First-principles data

With r2SCAN, we obtain for Ca<sub>2</sub>Mg<sub>5</sub>Ag<sub>3</sub> (space group Cmc2<sub>1</sub>, #36) a mean atomic volume of 23.4 Å³ per atom.
With r2SCAN+U, we obtain for NiAsO<sub>2</sub> (space group R-3m, #166) a Ni magnetic moment of 1.62 μ_B and an O magnetic moment of 0.03 μ_B.
With r2SCAN shifted to the HSE06 gap with spin–orbit coupling, we obtain for Cs<sub>2</sub>TlCl<sub>3</sub> (space group R-3c, #167) a photon energy hν at the 1 per micron onset of direct absorption of 3.97 eV, a computed optical absorption onset relative to E<sub>g</sub> of 0.06 eV, a photon energy hν at the 10 per micron onset of direct absorption of 4.55 eV, an optical absorption coefficient for vertical transitions at a wavelength of 589 nm of 0.00 per μm and a theoretical maximum power conversion efficiency of a 0.5 μm thick solar cell from direct absorption of 0.0 %.
Calculations on YHfIr (space group Pnma, #62) with r2SCAN yield an unscreened Drude ħω_p of 2.54 eV, a smallest eigenvalue of the unscreened plasma frequency tensor of 2.11 eV, a lowest bulk plasmon energy of 14.34 eV, an absorptance averaged over the solar spectrum in the opaque limit of 50 %, a T<sub>vis</sub> of a 10 nm film of 31 % and a width of the hyperbolic region of 0.00 eV.
Calculations on CaZnHf<sub>2</sub>N<sub>4</sub> (space group Cmcm, #63) with r2SCAN yield a magnitude of the Zn quadrupole coupling constant of 5.05 MHz, a highest nuclear quadrupole resonance frequency of zinc of 1.44 MHz, an EFG V<sub>zz</sub> (Hf) of 8.06 ×10²¹ V/m², a quadrupole asymmetry parameter for hafnium of 0.00, a magnitude of the Hf quadrupole coupling constant of 657 MHz and a highest nuclear quadrupole resonance frequency of hafnium of 141 MHz.
Calculations on HfMnRuIr (space group F-43m) with r2SCAN yield a log-log slope of magnetic moment versus volume of 0.31 and a bulk modulus of 209 GPa.
Calculations on ordered TiGa<sub>0.5</sub>Al<sub>2.5</sub> (space group Pbam, #55) with r2SCAN yield a Ti 3d orbital occupancy per atom of 3.2, an E<sub>F</sub>-referenced center of mass of the occupied Ti 3d partial DOS of -2.18 eV, a Ga 4s orbital occupancy per atom of 1.0, an E<sub>F</sub>-referenced center of mass of the occupied Ga 4s partial DOS of -7.39 eV, a Ga 4p orbital occupancy per atom of 2.3 and an E<sub>F</sub>-referenced center of mass of the occupied Ga 4p partial DOS of -4.32 eV.
Calculations on FeOTe (space group Pmma) with r2SCAN+rVV10 yield a Fe 3d orbital occupancy per atom of 6.1, an E<sub>F</sub>-referenced center of mass of the occupied Fe 3d partial DOS of -4.04 eV, an O 2p orbital occupancy per atom of 5.2, an E<sub>F</sub>-referenced center of mass of the occupied O 2p partial DOS of -4.64 eV, a Te 5s orbital occupancy per atom of 1.9 and an E<sub>F</sub>-referenced center of mass of the occupied Te 5s partial DOS of -11.77 eV.
With HSE06, we obtain for CuScS2 (space group R3m) a computed E<sub>g</sub>^dir of 2.64 eV and a computed E<sub>gap</sub> with SO coupling of 1.62 eV. Experiment gives CuScS2 (P3m1) a smallest direct gap of 2.3 eV (optical absorption) and a band gap of 1.8 eV (optical absorption).
With r2SCAN, we obtain for Sc<sub>4</sub>RhPd<sub>3</sub> (space group P4/mmm, #123) a 11 component of the elastic stiffness tensor in Voigt notation of 164 GPa, a 12 component of the elastic stiffness tensor in Voigt notation of 112 GPa, a 13 component of the elastic stiffness tensor in Voigt notation of 108 GPa, a 33 component of the elastic stiffness tensor in Voigt notation of 167 GPa, a 44 component of the elastic stiffness tensor in Voigt notation of 47.5 GPa and a 66 component of the elastic stiffness tensor in Voigt notation of 45.4 GPa.
Calculations on Y<sub>10</sub>Ge<sub>3</sub>Bi<sub>3</sub> (space group P-62m, #189) with r2SCAN yield an average interband dielectric loss factor ε″ over the 800–2500 nm band of 17.
With r2SCAN, we obtain for BaSr<sub>2</sub>Ge (space group Cmcm, #63) a Bader partial charge averaged over Ba sites of 0.89 e and a Bader partial charge averaged over Ge sites of -2.47 e.